First-principles data

hexagonal La₆RhSn₂ (P6̄2m, no. 189), (101̄0) facet, 14.7-Å-thick slab; r2SCAN meta-GGA; calculated Eg 0.0 eV
HfO₂, thin (100)-oriented layer, around 7 Å in thickness; HSEsol; valence band maximum below the vacuum level 6.9 eV
TaSn4S6Se4 (P3m1); r2SCAN-L; D(E) averaged from about 0.4 eV below to about 0.4 eV above EF 0.182 states/eV per atom
orthorhombic K₂Hf₂BrCl₅ (Amm2, no. 38); MS-B86bl (remark: doubtful); D(E) averaged from about 0.4 eV below to about 0.4 eV above EF 0.335 states/eV per atom
SrAg₅In, thin (100)-oriented layer, around 7 Å in thickness; HSEsol+SOC; E_vac − EF 4.0 eV
CaMgSc4O8 (R3m), Zr substituting for Sc (4-fold site), 1 in 16; DFT (PBEsol) (remark: doubtful); substitutional energy 1.8 eV
orthorhombic SiAs₂ (Pbam, no. 55); HSE06+D3; cell volume per atom 24 Å³/atom; vs measured: SiAs2 (Pa-3): volume = 18.21 Å³/atom (diffraction)
tetragonal Fe₃CoPt₄ (P4/mmm, no. 123), (110) facet, 3.8-Å-thick slab; WC; E_vac − EF 4.8 eV